Simulation summary

Compound	Symmetry	System	Method	Remark	Result	experiment
AlB$_{5}$P$_{6}$	Amm2, #38	at 2 GPa	r²SCAN+rVV10	-	mean atomic volume 16 Å3/atom	-
SbPO5	C2/c	+3.6% shear strain between [010] and [100]	optB88-vdW	-	average electron effective mass 0.65 m0	-
Ga3AlAs4	P3m1	-0.75% uniaxial strain along [0001]	HSEsol	-	calculated smallest direct gap 1.370 eV	Ga0.75Al0.25As (alloy, F-43m): band gap = 1.81 eV (film, 300 K, direct, reflectivity)
ordered W$_{0.5}$Mo$_{0.5}$S$_{2}$	-	2D form	HSE06@PBE	-	calculated band-gap energy 2.4 eV	-
ordered Sc$_{0.25}$Ga$_{0.25}$Al$_{0.5}$N	Pm, #6	-	GW (G0W0@PBE)	-	calculated smallest direct gap 4.603 eV	-
ordered Cd$_{0.5}$Zn$_{0.5}$O	Cm, #8	+2.25% shear strain between [010] and [100]	SevenNet-0 (machine-learned potential)	-	ΔE vs. the undeformed cell 0.542 meV atom⁻¹; shearing stress 0.530 GPa	-
Ni	Fm-3m	-	DFT (PBEsol)	doubtful	bulk modulus 230 GPa	bulk modulus = 186 GPa (300 K)
ordered Mg$_{0.5}$Zn$_{0.5}$O	Pmc2$_{1}$, #26	+2% uniaxial strain along [100], other dimensions held	DFT (PBEsol)	-	lowest zone-center optical phonon frequency (negative if imaginary) 99.79 cm^-1	-
TiOsP	P-62m	-2% biaxial strain in the (10-10) plane	vdW-DF2	-	ΔE vs. the undeformed cell 12.91 meV atom⁻¹; mean in-plane stress (negative in compression) -7.190 GPa	-
SnAsSe$_{3}$	-	2D form, +1.2% uniaxial strain in its plane, at right angles to a shortest lattice vector	DFT-LDA	-	electron affinity (EA) 4.7 eV	-
LuYO3	P3m1	-	hybrid DFT (HSE06)	-	calculated band-gap energy 6.0 eV	-
TaTi$_{2}$HfO$_{8}$	Imm2, #44	on the lattice of HfTi2VO8	DFT (r2SCAN)	-	average nearest-neighbor distance ⟨d$_{NN}$⟩ 1.959 Å; ⟨d$_{NN}$⟩ (Ta site, 6-fold coordination) 1.971 Å	-
CaCl$_{2}$	-	2D form, -1.2% biaxial strain in its plane	DFT-LDA	-	ionization energy 8.4 eV	-
CuTi	R$\bar{3}$m, #166	-	DFT (PBE)	-	E$_{form}$ 0.1 eV atom⁻¹	CuTi (P4/nmm): formation enthalpy = -22.25 kJ/mol (calorimetry)
Ba2InTaO6	P4/mmm	-1.5% biaxial strain in the (110) plane, other dimensions held	HSE06@PBE	-	calculated smallest direct gap 3.770 eV	-
Ga5AlP6	C222	+1.2% biaxial strain in the (001) plane	DFT (r2SCAN)	-	average electron effective mass 0.31 m0	-
PbZnSc$_{2}$	P4/mmm, #123	+1.5% uniaxial strain along [100]	DFT (PBEsol)	-	mean atomic volume 21 Å3/atom	-
Li2TaNbO6	R-3	-	revPBE	-	calculated smallest direct gap 3.000 eV	-
rutile TiO$_{2}$	P4$_{2}$/mnm, #136	-1.2% biaxial strain in the (110) plane	DFT (PBE)	-	average electron effective mass 0.85 m0	unstrained TiO2 (anatase, I41/amd): electron mass = 1 m_e (approximate)
NbK$_{6}$AsSe$_{8}$	R3, #146	-	DFT (PBEsol)	-	calculated band-gap energy 1.3 eV	-
SrPbNb2O6	P4/mmm	+2% uniaxial strain along [001]	DFT (PBE)	-	average transverse strain -0.482 %	-
Al$_{7}$Pt	R$\bar{3}$m, #166	-	EAM (force field)	doubtful: it relaxed to a cell whose proportions differ from the given one's by over 8%	arithmetic mean of the Voigt and Reuss shear moduli 33.59 GPa; E$_{Hill}$ 89.26 GPa; elastic constant C$_{11}$ 157.7 GPa; elastic constant C$_{12}$ 78.71 GPa; elastic constant C$_{13}$ 60.79 GPa; elastic constant C$_{33}$ 97.48 GPa	-
Sn$_{2}$BiLiO$_{6}$	R3, #146	-	DFT (PBEsol)	-	density 7.228 g/cm^3; average nearest-neighbor distance ⟨d$_{NN}$⟩ 2.096 Å; a 5.579 Å; lattice parameter c 14.05 Å; ⟨d$_{NN}$⟩ (Sn site, 6-fold coordination) 2.084 Å	-
tetragonal Nb₂V₂GeSi	P4mm	-	DFT (r2SCAN)	-	mean atomic volume 15 Å3/atom	-